According to r²SCAN, Ni$_5$Pt$_4$ in I4/mmm (-0.8% biaxial strain in the (001) plane) has a density of states within about 0.2 eV of the Fermi level of 1.166 states/eV per atom, a spin polarisation near the Fermi level of -71.62 % and a largest spin moment on one atom of 0.919 μB.
According to MACE-MPA-0 (machine-learned potential), Sc$_2$Ca$_2$O$_5$ in C2/m has a bulk modulus of 129 GPa.
At the MACE-MPA-0 (machine-learned potential) level, Ga$_2$IrTi$_6$ in P-62m shows an energy of formation of -0.46 eV/atom.
According to r²SCAN, In$_2$Sc$_2$YN$_5$ in R3m (+1.5% uniaxial strain along [0001], other dimensions held) has a hole mass (harmonic mean over directions) of 0.438 m_e, an energy relative to the unstrained cell of 3.031 meV/atom and a uniaxial stress, positive in tension of 5.542 GPa.
According to r²SCAN, cubic titanium dioxide in Fm-3m has a volume of 9.2 Å³/atom. Measurements on TiO2 (P42/mnm) find a volume of 10.39 Å³/atom (300 K, diffraction).
At the PBEsol level, ZnCu$_2$GeTe$_4$ in I-4 (+1.5% uniaxial strain along [001], other dimensions held) shows an energy relative to the unstrained cell of 0.954 meV/atom and a uniaxial stress, positive in tension of 1.151 GPa.
According to r²SCAN, SrAl2SnO6 in R32 has an energy of formation of -2.73 eV/atom.
At the HISS level, In$_4$CuCo$_3$ in P3m1 shows a computed band gap of 0.00 eV.
At the LAK level, GeSi13 in Cm (+1.6% uniaxial strain along [010]) shows a mean electron mass of 0.29 m_e.
According to r2SCANh, TiLiRbF$_6$ in P312 has a computed band gap of 6.74 eV.
According to rVV10, C7H6N4Te3 in P-1 has a volume of 14.4 Å³/atom.
According to r2SCAN+D3(BJ), C34H24S2 in C2/c (remark: doubtful: two programs disagree under rVV10) has a lattice constant c of 17.60 Å. In experiments on it, a = 27.808, b = 5.522, c = 17.863 Å (93.1 K, X-ray diffraction, on the paper's own axes).